Calculated properties

gallium sesquitelluride (Cc) was studied in HSE06@PBE, where its theoretical band gap equals 1.22 eV. Experiment gives Ga2Te3 (defect zincblende, F-43m) a band gap of 1.35 eV.

A neutral O interstitial in MgCdZn4O6 (Cm) (24-atom cell, from the pure elements) was studied in PBE+D3(BJ) (remark: doubtful: it includes the strain energy of another functional's geometry), where its formation energy equals 1.68 eV.

Within PBE+D3(BJ), AlBNP (P-6m2) is found to have a unit-cell parameter a of 3.156 angstrom and a lattice constant c of 6.513 angstrom.

A (010) film of HfZrO4 (about 10 Å thick (on the ordered crystal's own axes), with S for the outermost O) was studied in rev-vdW-DF2, where its theoretical E_g^dir equals 2.381 eV.

Within DFT (PBEsol), ordered Hf0.5Zr0.5GeO4 (Cm) is found to have a mean atomic volume of 12.9 A^3/atom.

CdAg (P4/mmm) was studied in DFT (r2SCAN), where its mean atomic volume equals 18.8 A^3/atom. Experiment gives CdAg (Pm-3m) a volume of 18.46 Å³/atom (diffraction).

Ta3Nb3Ga4 (Amm2) was studied in DFT (r2SCAN), where its electronic density of states near the Fermi level (within about 0.4 eV) equals 0.358 states/eV per atom.

A lead-on-arsenic substitution (Pb_As) in PtSrAs (P6_3/mmc) (sublattice concentration 1/8) was studied in DFT (PBE), where its unit-cell parameter a equals 4.354 angstrom, its lattice constant c equals 9.060 angstrom, its ⟨d⟩ from the doped site to its 3 NNs equals 2.711 angstrom and its change in cell volume per atom equals 2.430 %.

Within PBE+D3(BJ), W2VTaO11 (R3m) is found to have an electron effective mass m* of 0.84 m₀.

Within DFT (PBEsol), K3RbSeS4 (R3m) (remark: doubtful: it includes the strain energy of another functional's geometry) is found to have an excess enthalpy over a mechanical mixture of P-43m Rb4SeS4 and P-43m K4SeS4 of 2.484 meV atom⁻¹.

A (11-20) slab of ordered Cd0.5Zn0.5Se (R3m) (8.1 Å thin film) was studied in revPBE, where its electron affinity (EA) equals 3.76 eV.

L12 Ni3Fe (Pm-3m) was studied in PET-OMat-S (machine-learned potential), where its polycrystalline longitudinal sound velocity equals 5.739 km s⁻¹, its transverse elastic wave velocity in the polycrystal equals 3.298 km s⁻¹ and its Debye temperature from elastic constants equals 490.3 K. Measurements on Ni3Fe (phase not stated) find a Debye temperature of 400 K (calorimetric, approximate value, specific heat).

Within DFT (PBEsol), a (010) slab of Ti2LiO4 (Imm2) (4.0 Å thin film) is found to have a work function of 2.58 eV.

Within DFT (r2SCAN), a sheet of Zr2N2ClBr (R3m) (2 layers) (remark: doubtful) is found to have an ionization energy of 6.85 eV.

Within PBE+D3(BJ), a (11-20) slab of ordered AlP0.5As0.5 (R3m) (9.9 Å thin film) (remark: doubtful: it includes the strain energy of another functional's geometry) is found to have a surface energy per unit area of 1.02 J m⁻².

Within DFT (PBEsol), a (100) film of YScN2 (about 8 Å thick ({110} on the underlying cubic axes), with In for the outermost Y) is found to have a work function of 4.33 eV.

Within MACE-MPA-0 (machine-learned potential), a (110) slab of rutile-type silicon(IV) oxide (14.8 Å thin film) is found to have a surface energy per unit area of 1.02 J m⁻². In experiments on SiO2 (amorphous), the mean surface energy is 0.26 J/m² (296 K, total surface energy, anhydrous, heat of solution).

alpha-dilithium oxide was studied in DFT (PBEsol), where its mean atomic volume equals 8.4 A^3/atom. As measured, Li2O (Fm-3m) has a volume of 8.22 Å³/atom (diffraction).

Within PBE+D3(BJ), ZnHgCdS3 (Imm2) is found to have a theoretical band gap of 0.79 eV.

A neutral aluminum vacancy (V_Al) (site 2 of 7) in Os4Al13 (P-1) (supercell of 34 atoms, under osmium-rich conditions) was studied in DFT (PBE), where its formation energy equals 0.21 eV.

Within DFT (r2SCAN), a (010) slab of NiPdGeSi (Pmc2_1) (17.8 Å thin film) is found to have an electronic density of states near the Fermi level (within about 0.2 eV) of 0.391 states/eV per atom.

Within r2SCAN+rVV10, Ni3PtTi4Si4 (Pm) is found to have an electronic density of states near the Fermi level (within about 0.4 eV) of 0.454 states/eV per atom.

Within DFT (PBEsol), Cl substituting for O in BaPbAlTaO6 (I-4m2) (1 in 18) is found to have a unit-cell parameter a of 5.552 angstrom, a lattice constant c of 8.475 angstrom, a ⟨d⟩ from the doped site to its 2 NNs of 2.514 angstrom and a change in cell volume per atom of 6.632 %.

Within EAM (force field), a (110) slab of B2 nickel monoaluminide (Pm-3m) (12.0 Å thin film) is found to have a surface energy per unit area of 1.89 J m⁻².

A neutral zinc-on-copper antisite (Zn_Cu) in ZnCuS2 (P-4m2) (32 atoms per supercell) was studied in DFT (r2SCAN), where its mean outward displacement of first-shell atoms from the defect site equals 0.053 angstrom and its max. displacement of host atoms equals 0.054 angstrom.

The (110) surface of InGa2As3 (Cmc21) (12.0 Å film) was studied in PET-OMAD-S (machine-learned potential), where its surface energy per unit area equals 0.51 J m⁻².

Within DFT (PBEsol), a (010) slab of sodium bisulfide (P2_1/m) (9.0 Å thin film) is found to have an electron affinity (EA) of 2.31 eV.

A (11-20) slab of SnGe2Se2Te (P3m1) (8.3 Å thin film) was studied in HSE06@PBE, where its electron affinity (EA) equals 3.93 eV.

A neutral sulfur vacancy (V_S) (next to 1 Sn and 2 Zr) in Sn3ZrS3Se5 (Pm) (24 atoms per supercell) was studied in B3LYP, where its theoretical width of the largest electronic gap close to E_F equals 1.232 eV and its theoretical energy gap between occupied and unoccupied states equals 1.232 eV.

A sheet of ordered GaTe0.5Se0.5 (Cm) (1L) was studied in PET-OMat-S+D3(BJ) (machine-learned potential), where its heat of formation equals -0.35 eV atom⁻¹.

The (110) surface of B2 RuAl (Pm-3m) (8.5 Å film) was studied in MACE-MPA-0 (machine-learned potential), where its surface energy per unit area equals 2.28 J m⁻².

The (010) surface of Sc2GaN3 (Immm) (9.0 Å film) was studied in DFT (PBE), where its ionization energy equals 4.05 eV.